First-principles data

Fe2CoPtNi8 in Amm2, No. 38, uniaxial strain ∥ [001]: -3.6% by DFT (PBEsol) => maximum distance from Pt to its first-shell neighbors 2.537 Å, mean transverse normal strain 1.071 %
B2 nickel monoaluminide, using the NiGa cell parameters by DFT (PBE) => mean nearest-neighbour (NN) spacing 2.529 Å, average nearest-neighbor distance at the 8-coordinate Al site 2.529 Å
TaMo3S6Se2 in Pm, No. 6, (001) plane strained biaxially by +2% by PBE+D3(BJ) => volume per atom 18.8 A^3/atom
hexagonal lithium peroxide in P6_3/mmc, No. 194 by DFT (PBE) => lowest optical-branch frequency at the BZ center (negative for an imaginary mode) 127.5 cm^-1, orientationally averaged electronic relative permittivity εr,∞ 3.161, long-wavelength refractive index n∞ averaged over polarisation directions 1.778, birefringence (ne − no) 0.335
ordered CdS0.1Se0.9 in Cm, No. 8 by r2SCAN meta-GGA (remark: doubtful: it includes the strain energy of another functional's geometry) => E_f -0.76 eV atom⁻¹
FeNiO2 in C2/m, No. 12 by DFT (PBE) (remark: doubtful) => D(E) averaged from about 0.4 eV below to about 0.4 eV above EF 0.711 states/eV per atom
Nb2NPO in P2/m, No. 10 by r2SCAN meta-GGA => D(E) averaged from about 0.2 eV below to about 0.2 eV above EF 0.454 states/eV per atom
WC-type vanadium nitride by r2SCAN meta-GGA => volume per atom 8.5 A^3/atom; vs lab value: VN (Fm-3m): volume = 8.77 Å³/atom (diffraction)
ordered In0.5Ga0.5AlSe3 in R3, No. 146, (0001) plane strained biaxially by -1.2% by DFT (PBE) => out-of-plane strain ε⊥ for the (0001) orientation 0.850 %
ordered Hf0.5Zr0.5O2 in P-4m2, No. 115, (001) plane strained biaxially by +1.5% by GW (G0W0@LDA) => calculated smallest direct gap 5.879 eV
Pb2P2O7 (lead pyrophosphate) in P2_1/c, No. 14, (001) plane strained biaxially by +3% by DFT (PBEsol) (remark: doubtful) => me* 0.93 mₑ
BaIn4Ga3 in P4/mmm by DFT-LDA => calculated electronic band gap 0.00 eV
ordered MgGe0.5Si0.5N2 in Pc, No. 7, uniaxial strain ∥ [100]: +3.6% by DFT (PBEsol) => calculated electronic band gap 3.27 eV
Nb3Mo5 in C2/m, No. 12 by PET-MAD-S 1.6 (machine-learned potential) => bulk modulus 155 GPa
ordered ZnS0.5Se0.5 in P-4m2, No. 115, (110) plane strained biaxially by +0.8% by revPBE+D3 => strain energy 0.650 meV/atom, mean in-plane normal stress in the tension-positive convention 0.590 GPa
LiBiO3 (lithium bismuthate) in R3c, No. 161 by LAK => me* 0.48 mₑ